Simulation summary

r2SCAN+rVV10 run on K3Fe2Se4 in Pnma, at 300 K finished: lattice component of thermal conductivity (κl) = 0.70 W/mK, phonon thermal conductivity of the isotopically pure crystal = 0.71 W/mK, κL at 100 nm grain size = 0.60 W/mK, phonon thermal diffusivity = 0.48 mm²/s, heat capacity at constant volume (Cv) = 1.45 MJ/(m³ K), heat-capacity-weighted mean anharmonic linewidth relative to frequency (%) = 3.0
r2SCAN+rVV10 run on YSbSe3 in P21/m, at 300 K finished: lattice thermal conductivity along the a axis = 3.1 W/mK, κL,b = 5.5 W/mK, lattice thermal conductivity along the c axis = 0.84 W/mK
DFT (r2SCAN) run on Li2MgSiO4 in P21/c, at 300 K finished: lattice thermal conductivity along the a axis = 11 W/mK, κL,b = 9.8 W/mK, lattice thermal conductivity along the c axis = 11 W/mK
DFT (r2SCAN) run on Ca₆MnN₅ in P6₃/mcm, No. 193, for T = 300 K finished: lattice thermal conductivity along the a axis = 4.8 W/mK, κL,b = 4.8 W/mK, lattice thermal conductivity along the c axis = 5.8 W/mK
DFT (r2SCAN) run on CsNbO3 in P21/c, at 300 K finished: lattice component of thermal conductivity (κl) = 0.85 W/mK, phonon thermal conductivity of the isotopically pure crystal = 0.85 W/mK, κL at 100 nm grain size = 0.79 W/mK, phonon thermal diffusivity = 0.49 mm²/s, heat capacity at constant volume (Cv) = 1.74 MJ/(m³ K), heat-capacity-weighted mean anharmonic linewidth relative to frequency (%) = 3.4
r2SCAN+U run on YBiFe₂O₆ in R3, No. 146, for T = 300 K finished: lattice thermal conductivity along the a axis = 3.9 W/mK, κL,b = 3.9 W/mK, lattice thermal conductivity along the c axis = 3.5 W/mK
r2SCAN+U run on ZrTaVO₆ in P4₂nm, No. 102, for T = 600 K finished: lattice component of thermal conductivity (κl) = 3.7 W/mK, phonon thermal conductivity of the isotopically pure crystal = 3.8 W/mK, κL at 100 nm grain size = 3.1 W/mK, phonon thermal diffusivity = 1.1 mm²/s, heat capacity at constant volume (Cv) = 3.28 MJ/(m³ K), heat-capacity-weighted mean anharmonic linewidth relative to frequency (%) = 5.6
r2SCAN+rVV10 run on BaSrMgSb₂ in Cmc2₁, No. 36, for T = 300 K finished: lattice thermal conductivity along the a axis = 2.6 W/mK, κL,b = 1.5 W/mK, lattice thermal conductivity along the c axis = 1.8 W/mK
r2SCAN+U run on SrMgCr(PO4)2 in P-1, at 600 K finished: lattice thermal conductivity along the a axis = 1.3 W/mK, κL,b = 1.4 W/mK, lattice thermal conductivity along the c axis = 1.2 W/mK
r2SCAN+rVV10 run on AgCuAl2Te4 in I-4, at 300 K finished: lattice thermal conductivity along the a axis = 4.1 W/mK, κL,b = 4.1 W/mK, lattice thermal conductivity along the c axis = 3.4 W/mK
r2SCAN+U run on CrTiWO6 in P42nm, at 300 K finished: lattice component of thermal conductivity (κl) = 9.3 W/mK, phonon thermal conductivity of the isotopically pure crystal = 9.4 W/mK, κL at 100 nm grain size = 5.6 W/mK, phonon thermal diffusivity = 3.3 mm²/s, heat capacity at constant volume (Cv) = 2.87 MJ/(m³ K), heat-capacity-weighted mean anharmonic linewidth relative to frequency (%) = 2.2
DFT (r2SCAN) run on CaGeO3 wollastonite in P-1, at 300 K finished: lattice thermal conductivity along the a axis = 2.9 W/mK, κL,b = 2.9 W/mK, lattice thermal conductivity along the c axis = 2.4 W/mK
DFT (r2SCAN) run on Y3C4 in P4/mnc, at 300 K (remark: metallic, and in good metals electrons carry most of the heat; the lattice part leaves out scattering by electrons, so may be too high) finished: lattice component of thermal conductivity (κl) = 3.5 W/mK, phonon thermal conductivity of the isotopically pure crystal = 3.5 W/mK, κL at 100 nm grain size = 2.4 W/mK, phonon thermal diffusivity = 1.6 mm²/s, heat capacity at constant volume (Cv) = 2.11 MJ/(m³ K), heat-capacity-weighted mean anharmonic linewidth relative to frequency (%) = 1.7
DFT (r2SCAN) run on monazite-type YPO₄, for T = 300 K finished: lattice component of thermal conductivity (κl) = 3.7 W/mK, phonon thermal conductivity of the isotopically pure crystal = 3.7 W/mK, κL at 100 nm grain size = 3.0 W/mK, phonon thermal diffusivity = 1.5 mm²/s, heat capacity at constant volume (Cv) = 2.42 MJ/(m³ K), heat-capacity-weighted mean anharmonic linewidth relative to frequency (%) = 1.8; vs measured: YPO4 (I41/amd): thermal conductivity 12.02 W/(m K) (polycrystal, 98% dense, 293 K, from thermal diffusivity and specific heat)
r2SCAN+U run on Ba₂NiTe₄O₁₀Cl₂ in P-1, No. 2, for T = 600 K finished: lattice component of thermal conductivity (κl) = 1.1 W/mK, phonon thermal conductivity of the isotopically pure crystal = 1.1 W/mK, κL at 100 nm grain size = 0.99 W/mK, phonon thermal diffusivity = 0.51 mm²/s, heat capacity at constant volume (Cv) = 2.10 MJ/(m³ K), heat-capacity-weighted mean anharmonic linewidth relative to frequency (%) = 6.9
DFT (r2SCAN) run on SmSF in P4/nmm, No. 129, for T = 600 K finished: lattice thermal conductivity along the a axis = 2.8 W/mK, κL,b = 2.8 W/mK, lattice thermal conductivity along the c axis = 2.4 W/mK
r2SCAN+rVV10 run on MnIn2SeS3 in P1, at 600 K finished: lattice thermal conductivity along the a axis = 2.0 W/mK, κL,b = 2.1 W/mK, lattice thermal conductivity along the c axis = 2.8 W/mK
r2SCAN+U run on Fe3B7O13Cl in R3c, at 600 K finished: lattice component of thermal conductivity (κl) = 5.2 W/mK, phonon thermal conductivity of the isotopically pure crystal = 5.3 W/mK, κL at 100 nm grain size = 3.7 W/mK, phonon thermal diffusivity = 1.5 mm²/s, heat capacity at constant volume (Cv) = 3.56 MJ/(m³ K), heat-capacity-weighted mean anharmonic linewidth relative to frequency (%) = 2.3
DFT (r2SCAN) run on BeGaAlSe₄ in I-4, No. 82, for T = 300 K finished: lattice thermal conductivity along the a axis = 13 W/mK, κL,b = 13 W/mK, lattice thermal conductivity along the c axis = 13 W/mK
DFT (r2SCAN) run on NaCa₃RuO₆ in R-3c, No. 167, for T = 300 K finished: lattice component of thermal conductivity (κl) = 4.7 W/mK, phonon thermal conductivity of the isotopically pure crystal = 4.7 W/mK, κL at 100 nm grain size = 3.7 W/mK, phonon thermal diffusivity = 1.7 mm²/s, heat capacity at constant volume (Cv) = 2.70 MJ/(m³ K), heat-capacity-weighted mean anharmonic linewidth relative to frequency (%) = 2.0
r2SCAN+rVV10 run on ErSeI in Pmmn, No. 59, for T = 300 K finished: lattice component of thermal conductivity (κl) = 2.7 W/mK, phonon thermal conductivity of the isotopically pure crystal = 2.7 W/mK, κL at 100 nm grain size = 2.0 W/mK, phonon thermal diffusivity = 2.3 mm²/s, heat capacity at constant volume (Cv) = 1.18 MJ/(m³ K), heat-capacity-weighted mean anharmonic linewidth relative to frequency (%) = 1.4
DFT (r2SCAN) run on K₂ZrGe₂O₇ in C2/c, No. 15, for T = 300 K finished: lattice thermal conductivity along the a axis = 2.3 W/mK, κL,b = 2.2 W/mK, lattice thermal conductivity along the c axis = 2.0 W/mK
DFT (r2SCAN) run on BiAl2S4 in P4/nnc, at 600 K finished: lattice thermal conductivity along the a axis = 1.9 W/mK, κL,b = 1.9 W/mK, lattice thermal conductivity along the c axis = 4.2 W/mK
DFT (r2SCAN) run on Hf₂ZrNi₄Bi₄ in I-42m, No. 121, for T = 600 K finished: lattice thermal conductivity along the a axis = 3.5 W/mK, κL,b = 3.5 W/mK, lattice thermal conductivity along the c axis = 3.4 W/mK
DFT (r2SCAN) run on Sr2Zn2As3 in C2/m, at 300 K finished: lattice thermal conductivity along the a axis = 1.9 W/mK, κL,b = 2.9 W/mK, lattice thermal conductivity along the c axis = 2.0 W/mK
r2SCAN+rVV10 run on GaSiTe in R-3m, No. 166, for T = 600 K finished: lattice thermal conductivity along the a axis = 15 W/mK, κL,b = 15 W/mK, lattice thermal conductivity along the c axis = 1.1 W/mK
DFT (r2SCAN) run on Ag₂In₂GeO₆ in C2/m, No. 12, for T = 600 K finished: lattice component of thermal conductivity (κl) = 4.5 W/mK, phonon thermal conductivity of the isotopically pure crystal = 4.5 W/mK, κL at 100 nm grain size = 3.2 W/mK, phonon thermal diffusivity = 1.7 mm²/s, heat capacity at constant volume (Cv) = 2.67 MJ/(m³ K), heat-capacity-weighted mean anharmonic linewidth relative to frequency (%) = 6.4
DFT (r2SCAN) run on monoclinic Sr₂ScSbO₆, for T = 600 K finished: lattice thermal conductivity along the a axis = 2.0 W/mK, κL,b = 2.1 W/mK, lattice thermal conductivity along the c axis = 1.9 W/mK
r2SCAN+rVV10 run on Tl3Sc3PaS8 in R-3m, at 300 K finished: lattice component of thermal conductivity (κl) = 1.3 W/mK, phonon thermal conductivity of the isotopically pure crystal = 1.3 W/mK, κL at 100 nm grain size = 1.1 W/mK, phonon thermal diffusivity = 0.81 mm²/s, heat capacity at constant volume (Cv) = 1.54 MJ/(m³ K), heat-capacity-weighted mean anharmonic linewidth relative to frequency (%) = 2.2
r2SCAN+U run on MgVSi₂O₆ in C2/c, No. 15, for T = 300 K finished: lattice component of thermal conductivity (κl) = 9.1 W/mK, phonon thermal conductivity of the isotopically pure crystal = 9.1 W/mK, κL at 100 nm grain size = 6.2 W/mK, phonon thermal diffusivity = 3.7 mm²/s, heat capacity at constant volume (Cv) = 2.45 MJ/(m³ K), heat-capacity-weighted mean anharmonic linewidth relative to frequency (%) = 1.4
r2SCAN+rVV10 run on MgHg₂S₃ in Cmc2₁, No. 36, for T = 300 K finished: lattice thermal conductivity along the a axis = 0.52 W/mK, κL,b = 0.59 W/mK, lattice thermal conductivity along the c axis = 0.84 W/mK
r2SCAN+U run on AgMnF6 in P-1, at 300 K finished: lattice component of thermal conductivity (κl) = 3.0 W/mK, phonon thermal conductivity of the isotopically pure crystal = 3.0 W/mK, κL at 100 nm grain size = 2.5 W/mK, phonon thermal diffusivity = 1.1 mm²/s, heat capacity at constant volume (Cv) = 2.67 MJ/(m³ K), heat-capacity-weighted mean anharmonic linewidth relative to frequency (%) = 4.0